First-principles data

We ran AM05+U on GdNi4In (space group F-43m) and found that its magnetic moment is 1.2 μB per atom. When GdNi4In (F-43m) is measured, the saturation moment per atom is 1.15 μB (powder, 2 K, SQUID magnetometry).
We ran r2SCAN on SnFe9Si2 (space group Immm) and found that its magnetic moment is 1.8 μB per atom.